Calculated properties

formula; symmetry; case; experiment; theory; remark; result
AuCl3 (gold chloride); P21/c, monoclinic; -; a = 6.57, b = 11.04, c = 6.44 Å (X-ray cell quoted from Acta Cryst. 11, on the paper's own axes); rVV10; -; "lattice constant a 6.394 Å; lattice constant b 10.992 Å; lattice constant c 6.476 Å; cell angle β 114.27 degrees"
spinel CdCr2O4; Fd-3m; -; -; GGA-PBEsol; the highest polar mode's; TO phonon at Γ 582 cm⁻¹
Rb2CuCl4 (rubidium copper chloride); Cmce, orthorhombic; -; -; rVV10; -; net moment 0.1 μB/atom
B2 MgLa; Pm-3m, cubic; -; a = 3.98 Å (B2); rev-vdW-DF2; -; lattice constant a 3.936 Å
Ba2B6O13H4; P21, monoclinic; at the r2SCAN geometry; -; GLLB-SC; -; computed least direct gap 9.65 eV
beta-RuP4; -; -; volume = 15.44 Å³/atom (diffraction); PBE+D3; -; volume 15 Å³/atom
kyawthuite (BiSbO4); C2/c; -; -; r2SCANh; of the electrons alone, at long wavelengths; "refractive index 2.16; birefringence 0.104"
ZnCr2O4; Fd-3m; -; -; HSEsol; the highest of several; LO phonon at Γ 736 cm⁻¹
Ti3GeC2; P63/mmc, hexagonal; -; a = 3.07, c = 17.76 Å; r²SCAN; -; "lattice constant a 3.091 Å; lattice constant c 17.792 Å"
chalcopyrite GaCuSe2; I-42d, tetragonal; -; bulk modulus = 71 GPa (chalcopyrite); PBE0; -; bulk modulus 66 GPa
EuMnO3; Pnma; -; -; PBE0; -; net moment 0.4 μB/atom
CdCl2 (cadmium chloride); R-3m, rhombohedral; -; formation enthalpy = -391.5 kJ/mol (C19, 298.15 K); HSE06+D3; -; energy of formation -1.3 eV/atom
W5B21 (tungsten boride); P63/m, hexagonal; -; -; B3LYP; -; volume 9 Å³/atom
Cr2O3 (chromium oxide); R-3c, rhombohedral; -; -; rVV10; without LO-TO splitting; top optical phonon 623 cm-1
NaInTe2O6; Pbca, orthorhombic; -; volume = 14.96 Å³/atom (298 K, diffraction); vdW-DF3-opt2; -; volume 15 Å³/atom
wurtzite BeO; P63mc, hexagonal; -; electronic permittivity = 3 (alpha, 300 K, approximate); r2SCANh; -; electronic permittivity 2.90
B2 RuAl; Pm-3m; -; -; revPBE+D3; -; net moment 0.0 μB/atom
BeAl2O4; Pnma; -; a = 9.396, b = 5.471, c = 4.424 Å (298 K, diffraction, on the paper's own axes); HSE; -; "lattice constant a 9.390 Å; lattice constant b 5.466 Å; lattice constant c 4.416 Å"
NiSO4·H2O; C2/c; -; volume = 9.50 Å³/atom (193 K, diffraction); PBE+U; -; volume 10 Å³/atom
TlTiO5P; Pna21, orthorhombic; -; -; GGA-PBEsol; -; static permittivity 26
filled skutterudite CeFe4P12; Im-3; -; a = 7.792 Å (filled skutterudite, X-ray diffraction); r²SCAN; -; lattice constant a 7.761 Å
Bi2CdS4 (bismuth cadmium sulfide); C2/m, monoclinic; -; -; r²SCAN; -; energy of formation -0.5 eV/atom
rhombohedral Sb2Te3; R-3m; -; refractive index = 9 (trigonal); BLYP; "it relaxed far from the starting structure; of the electrons alone, at long wavelengths"; "refractive index 3.86; birefringence 3.02"
LiBaF3 (lithium barium fluoride); Pm-3m, cubic; -; -; GGA-PBE; -; volume 13 Å³/atom